Simulation summary

Mo3WS8 [No. 187], under uniaxial strain of -1.5% in the [11-20] direction
functional: PBE+D3(BJ)
volume: 17.1 A^3/atom

PbMo6S8 [No. 148]
functional: GFN1-xTB (tight binding)
volume: 19.8 A^3/atom
experimental value: volume 18.63 Å³/atom (diffraction)